Calculated properties

compound & space group & method & average volume per atom [A^3/atom] & measured \\
\hline
Zn$_{8}$SeTe$_{7}$ & P3m1, #156 & PBEsol & 27 & - \\
Al3Zr & P4/mmm & PBEsol & 18 & Al3Zr (I4/mmm): volume = 17.26 Å³/atom (diffraction) \\